Calculations on Hg3Pb4 (space group I4/mmm) with r2SCAN yield a theoretical band gap E_g of 0.00 eV.
Calculations on Ag2 Ga1 In1 Te4 (space group No. 82) with HSE06 yield a theoretical band gap E_g of 1.10 eV. As measured, AgGa0.5In0.5Te2 (alloy, I-42d) has a band gap of 1.12 eV (film, 295 K, optical absorption edge).
Calculations on Hf1 Li2 Mg1 S4 (space group No. 119) with r²SCAN+rVV10 yield a theoretical band gap E_g of 1.18 eV.
With PBE0, we obtain for HfGeO4 (space group I41/a) a theoretical band gap E_g of 7.00 eV.
Calculations on Be2 P1 Sb3 Si2 (space group No. 5) with TASK yield a theoretical band gap E_g of 1.08 eV.
Calculations on Cd1 K2 O2 (space group No. 60) with HSE06 yield a theoretical band gap E_g of 2.70 eV.
Calculations on Ca4 Sb2 Te1 (space group No. 122) with HSE06 yield a theoretical band gap E_g of 1.89 eV.
With r²SCANh, we obtain for O2 Sr1 (space group No. 139) a theoretical band gap E_g of 4.33 eV.
With DD-r²SCANH with spin-orbit coupling, we obtain for Mg3 S2 Se1 (space group No. 9) a theoretical band gap E_g of 5.10 eV.
Calculations on Mg4Se3S (space group Pmm2) with DD-r²SCANH with spin-orbit coupling yield a theoretical band gap E_g of 4.62 eV.
Calculations on O1 Zn1 (space group No. 216) with HSE06 yield a theoretical band gap E_g of 2.41 eV. Measurements on it find a band gap of 3.27 eV (zinc blende).
Calculations on Bi4 O11 Ta2 (space group No. 2) with r²SCANh yield a theoretical band gap E_g of 4.07 eV.